Computed values

crystal	symmetry	system	theory	remark	result	experiment
Heusler Co2FeGe	Fm-3m	-	the RPA on formation and cohesion (on r2SCAN's orbitals)	from ferromagnetic hcp Co	formation energy by the RPA -0.147 eV per atom	formation enthalpy = -46.39 kJ/mol (powder, 298 K, high-temperature direct synthesis calorimetry)
Cu5O2(PO4)2	P-1	-	r2SCAN+U	-	bulk modulus 77 GPa	-
double perovskite Sr$_2$NdRuO$_6$ (111) surface	-	-	DFT-r2SCAN	-	surface energy 1.1 J/m2	-
dolomite-type SrMg(CO$_3$)$_2$	-	-	DFT-r2SCAN	-	magnetic moment 0.0 μB/atom	-
Ba$_2$SrSeO$_6$	No. 225	-	r2SCAN+rVV10	-	shear modulus 63 GPa; Young's modulus 162 GPa	-
Cs$_2$Ba$_2$O$_3$	No. 166	-	AFQMC on cohesion (with the RPA's size correction)	-	cohesive energy by AFQMC 3.98 eV per atom; share of the cohesive energy that comes from correlation 48 %	-
CaCu3Rh4O12	Im-3	-	DFT-r2SCAN	-	volume 10 Å³/atom	-
YAl$_2$N$_3$	No. 36	-	DFT-HSE06	-	calculated least direct gap 3.55 eV	-
GdFeB$_4$	No. 55	-	DFT-r2SCAN	-	magnetic moment 0.9 μB/atom	-
Li$_3$V$_2$Sb$_4$	No. 194	-	DFT-PBEsol	the magnetic order is undecided	largest atomic moment 0.62 μB; magnetisation 0.05 T; size of the spin polarisation at Fermi level 5 %; lead of parallel spins over the best other order 1 meV per magnetic atom	-
BaNi$_2$Si$_2$	No. 63	-	DFT-r2SCAN	-	bulk modulus 70 GPa	-
Heusler Ni$_2$TiIn	-	compare: mixture	DFT (LDA)	-	volume in LDA 13.30 Å³ per atom; formation energy in LDA -0.405 eV per atom	formation enthalpy = -114 kJ/mol (by high-temperature direct reaction calorimetry)
SrSi$_7$P$_{10}$	No. 1	-	DFT-r2SCAN	-	magnetic moment 0.0 μB/atom	-
chalcopyrite-type CuPN$_2$	-	-	AMSET (on r2SCAN's bands)	-	mobility of electrons in the cell 623.1 cm²/(V s); mobility of holes in the cell 19.3 cm²/(V s)	-
MgSe$_2$O$_5$	No. 60	-	DFT-r2SCAN	-	density 4.06 g/cm³; energy above competing phases -31 meV/atom; cohesive energy 4.04 eV/atom	-
tetragonal Cr$_2$B	-	-	DFT-r2SCAN	-	density 6.88 g/cm³; energy above competing phases 66 meV/atom; cohesive energy 4.61 eV/atom; states at Fermi level 0.71 per eV per atom	density = 6.53 g/cm³ (tetragonal)